Simulation summary

orthorhombic CsUAuTe3 (Cmcm), +2.4% (010) biaxial strain by LDA → V/N 33.1 Å³ per atom
orthorhombic Ta3CaN (Cmcm) by HSE06 → computed energy band gap 0.00 eV
tetragonal KBiSe2 (P4/mbm), in the KAuSe2 lattice by HSE06 → computed energy band gap 0.00 eV [experiment: KBiSe2 (R-3m): optical gap 1.09 eV (at room temperature, by diffuse reflectance, on a powder)]
trigonal SnF2O3S2 (P3_121) by rev-vdW-DF2 → E_form -1.26 eV atom⁻¹
orthorhombic ordered LaCuAl0.5In0.5Ga2 (Pmm2), in the La2Au2AlInGa4 lattice by r2SCAN+rVV10+SOC → DOS near E_F (about ±0.2 eV) 0.285 states/eV per atom
Ga7AlS8 (P3m1), +2% biaxial strain in the (0001) plane, other dimensions held by rVV10 → conduction-band effective mass 0.18 mₑ
orthorhombic Ag2GeS3 (Cmc2_1), +2.4% equibiaxial strain in (100), other strain components zero by PBEsol (remark: doubtful: the gap is so narrow that the bands may be inverted) → conduction-band effective mass 0.09 mₑ
tetragonal VCoGe (P4/nmm) by rMS-RPBEl → V/N 14.4 Å³ per atom
HfSe (P63/mmc) by PET-OMat-S (machine-learned potential) → stiffness matrix element C44 128.3 GPa, Poisson's ratio (Voigt–Reuss–Hill average) 0.215, polycrystalline longitudinal sound velocity 4.799 km/s, aggregate shear-wave velocity V_S 2.890 km/s, Debye temperature Θ_D from the average sound velocity 354.5 K
trigonal SrMgAg2In2 (P-3m1), +0.5% (0001) biaxial strain by HSE12s → computed energy band gap 0.00 eV
CsPbSiO3F (P-6m2), on the lattice of CsPbCO3F by GW (G0W0 from HSE06) → computed E_g (direct) 5.838 eV
tetragonal TaP (I4_1md), uniaxially strained by -0.8% along [110] by HISS+SOC → energy relative to the unstrained structure 1.448 meV/atom, uniaxial stress (tension positive) -3.773 GPa
SrNa2S2 (P-3m1) by LDA (remark: doubtful: it includes the strain energy of another functional's geometry) → E_form -1.59 eV atom⁻¹
orthorhombic Rb2PdO2 (Immm) by PBEsol → conduction-band effective mass 1.84 mₑ
tetragonal CrPt4CoP (P4/mmm) by PBEsol (remark: doubtful) → net spin moment 0.30 μB per atom
In4NSb3 (I222), at 8 GPa by PBEsol → V/N 21.1 Å³ per atom
trigonal Co2N (P-31m) by RPA@r2SCAN → relative energy E_rel (reference: Pnnm structure) 12.78 meV/atom
InAl2NP2 (P3m1) by r2SCAN-L → DOS near E_F (about ±0.4 eV) 0.062 states/eV per atom
rhombohedral MnB2SiO6 (R-3) by HSE06 → net spin moment 0.50 μB per atom
Ruddlesden-Popper Sr2SnO4 (I4/mmm), under an applied pressure of 1.5 GPa by PBEsol → orientationally averaged effective hole mass (harmonic average) 1.302 mₑ
CdZnSnO4 (P2/m) by PBEsol → E_form -1.46 eV atom⁻¹
tetragonal PdCuSn4 (P4/mmm), +1.5% strain along [001], no Poisson relaxation by PBEsol → DOS near E_F (about ±0.2 eV) 0.357 states/eV per atom, energy relative to the unstrained structure 1.826 meV/atom, uniaxial stress (tension positive) 1.715 GPa
InAl4Sb2As3 (I-4m2) by optB86b-vdW → V/N 26.9 Å³ per atom
orthorhombic In2GaP3 (Immm) by PET-MAD-S 1.6 (machine-learned potential) → lowest zone-centre optic mode frequency (negative when imaginary) -98.17 cm-1